Calculated properties

Calculations on La2AgPbSi2 (#44) with PBEsol yield a formation enthalpy of -0.49 eV atom⁻¹.

With r2SCAN+rVV10, we obtain for Os2B3C (#31) a computed E_gap of 0.00 eV.

Calculations on B2 RuAl with PBE yield a calculated density of 7.853 g/cc, a nearest-neighbor distance averaged over all atoms of 2.601 angstrom, a lattice parameter along the a axis of 3.003 angstrom and an avg. NN distance at the Ru site (8 neighbors) of 2.601 angstrom. Measurements on it find a density of 7.95 g/cm³ (B2) and a = 2.992 Å (quoted from Fleischer et al.).

With r2SCAN, we obtain for AlB2N3 (Cmc21) (-0.8% biaxial strain in the (010) plane) (remark: doubtful) a hole effective mass (harmonic mean over directions) of 1.048 m_0.

Calculations on a 2D sheet of Ga2STe2 (at the lattice parameters of Sb2STe2) with PBE yield an electronic DOS in a window of about ±0.2 eV centered on the Fermi energy of 0.556 states/eV per atom.

With PBE, we obtain for AgNaSe (#62) a formation enthalpy of -0.63 eV atom⁻¹.

With WC, we obtain for K2ZrWO6 (#123) an electronic DOS in a window of about ±0.2 eV centered on the Fermi energy of 0.098 states/eV per atom.

Calculations on Sn2TeSe (Pmc21) with HSE06 yield a computed E_gap of 0.98 eV.

Calculations on KLaTiO4 (#129) with HSE06 yield a computed E_gap of 4.04 eV. When it is measured, the band gap is 4.09 eV (powder).

Calculations on NaLiMn2O4 (#3) (-1% uniaxial deformation along [001]) with PBEsol yield a cell volume per atom of 9.9 Å^3/atom.

Calculations on AgGaSeTe (#156) (-1.6% uniaxial deformation along [0001]) with PBEsol yield a lattice parameter along the a axis of 3.865 angstrom, a lattice constant c of 6.766 angstrom, a calculated density of 7.286 g/cc, a nearest-neighbor distance averaged over all atoms of 2.753 angstrom, a shortest Ag–neighbor distance in the first coordination shell of 2.793 angstrom and a maximum first-shell Ag–neighbour separation r_max of 3.159 angstrom.

With PBEsol, we obtain for tetragonal ZrOS (#129) (uniaxially strained by -3% along [110], zero transverse strain) a strain energy per atom of 13.84 meV/atom and a uniaxial stress (tension positive) of -11.15 GPa.

With PBEsol, we obtain for Ti3N2O3 (#36) a computed E_gap of 1.77 eV.

Calculations on TaGe (#216) with PET-MAD-S 1.6 (machine-learned potential) yield an elastic modulus C11 of 83.29 GPa, an elastic modulus C12 of 93.46 GPa and an elastic modulus C44 of -20.90 GPa.

With r2SCAN, we obtain for HfSnGe4Si2O16 (Cm) (-1% biaxial strain in the (100) plane) a cell volume per atom of 9.5 Å^3/atom.

With PBE, we obtain for RuNiCu (#156) an electronic DOS in a window of about ±0.2 eV centered on the Fermi energy of 1.216 states/eV per atom and a Fermi velocity averaged over the Fermi surface of 2.912 10⁵ m/s.

With MACE-MPA-0 (machine-learned potential), we obtain for a 2D sheet of MnFeBr4 (+1% in-plane uniaxial strain perpendicular to the shortest lattice vector) a strain energy per atom of 0.353 meV/atom and a 2D uniaxial stress σ (positive in tension) of 0.265 N/m.

With MACE-MPA-0 (machine-learned potential), we obtain for AlInO3 (R3c) (-1.5% uniaxial strain along [11-20]) a lowest zone-centre optic mode frequency (negative when imaginary) of 140.6 cm⁻¹.

With PET-MAD-S 1.6 (machine-learned potential), we obtain for SrHgF3 (#161) a cell volume per atom of 19.0 Å^3/atom.

Calculations on ScAlN2 (#123) (-2% biaxial strain parallel to (110)) with r2SCANh yield a computed E_gap of 1.76 eV.

With PBE, we obtain for Cd3ZnSe2Te2 (#156) (-1.5% uniaxial deformation along [0001]) (remark: without LO-TO splitting) a highest optical phonon frequency at Γ of 207 cm⁻¹.

With PET-MAD-S 1.6+D3(BJ) (machine-learned potential), we obtain for CaO a cell volume per atom of 13.6 Å^3/atom. Measurements on it find a volume of 13.94 Å³/atom (298 K, diffraction).

Calculations on KScPb2Se6 (#38) with MACE-MPA-0 (machine-learned potential) yield a cell volume per atom of 36.6 Å^3/atom.

With PBE, we obtain for Ta5VC4 (P-3m1) (remark: doubtful: it includes the strain energy of another functional's geometry) a formation enthalpy of -0.32 eV atom⁻¹.